1. Pb2HfSnO6 (space group I4/m), +1.6% biaxial strain in the (100) plane: SevenNet-l3i5 (machine-learned potential) volume 14 Å³/atom
2. ordered In₀.₄Al₀.₆P₀.₄As₀.₆ (space group R3m), at p = 4 GPa: r²SCAN+D4 volume 23 Å³/atom
3. cubic strontium zirconate: r2SCAN volume 14 Å³/atom; vs observed: SrZrO3 (Pnma): volume = 13.79 Å³/atom (diffraction)
4. potassium scandium hafnium oxide KScHf₂O₆ (space group Amm2): MACE-MPA-0+D3(BJ) (machine-learned potential) volume 14 Å³/atom
5. NiFe (space group I41/amd): MACE-MPA-0 (machine-learned potential) volume 12 Å³/atom; vs observed: NiFe (P4/mmm): volume = 11.49 Å³/atom (diffraction)
6. cesium lithium selenide Cs₅LiSe₃ (space group P6̄2m), at p = 2 GPa: PBE volume 39 Å³/atom
7. Ti₂HfSi₃C₆ (space group P31m): PBE volume 12 Å³/atom
8. WMo (space group Cmmm), -0.8% uniaxial strain along [001]: PET-OMat-S (machine-learned potential) volume 16 Å³/atom
9. ordered Si₀.₅Sn₀.₅ (space group R3m), -2.25% strain applied along the [112̄0] axis: LAK volume 28 Å³/atom
10. W₃Hf₃Si₂C₄ (space group P3m1): PBEsol volume 13 Å³/atom
11. ordered MoSe₀.₅S₁.₅ (space group P3m1), under biaxial strain of -0.8% in the (0001) plane: GFN1-xTB (tight binding) (remark: doubtful: it relaxed to a cell whose proportions differ from the given one's by over 8%) volume 18 Å³/atom
12. Sr2ZrTiO6 (space group P4/mmm), at 6 GPa: PET-MAD-S 1.6 (machine-learned potential) volume 13 Å³/atom
13. SnGe₂Se₃ (space group P3m1): PBEsol volume 23 Å³/atom
14. PbPtSeTe (space group P4/mmm): PBEsol volume 24 Å³/atom
15. antiperovskite tetrairon nitride, treated as non-magnetic: PBE volume 10 Å³/atom; vs observed: Fe4N (P-43m): volume = 10.89 Å³/atom (diffraction)
16. indium scandium selenide InScSe₃ (space group P6₃/mmc): SevenNet-0 (machine-learned potential) volume 27 Å³/atom
17. BiAgSeTe (space group R3m): CHGNet 0.3.0 (machine-learned potential) volume 32 Å³/atom
18. cubic tungsten trioxide: PBE volume 14 Å³/atom; vs observed: WO3 (P21/c): volume = 13.22 Å³/atom (diffraction)
19. B1 indium antimonide: PBEsol volume 28 Å³/atom; vs observed: InSb (F-43m): volume = 33.85 Å³/atom (diffraction)
20. Al₂Ga₃BN₆ (space group P3m1): PET-OMAD-S (machine-learned potential) volume 10 Å³/atom
21. ordered Ga₀.₇₅Al₀.₂₅N (space group P3m1), +1% strain applied along the [0001] axis: PET-OMat-S (machine-learned potential) volume 12 Å³/atom
22. W3MoO12 (space group I4mm), -2.4% uniaxial strain along [110]: PBEsol volume 14 Å³/atom
23. CsCl-type AgLi: PBEsol volume 15 Å³/atom; vs observed: volume = 15.90 Å³/atom (diffraction)
24. ordered Hf₁.₅Zr₀.₅CN (space group P4mm): PBE volume 12 Å³/atom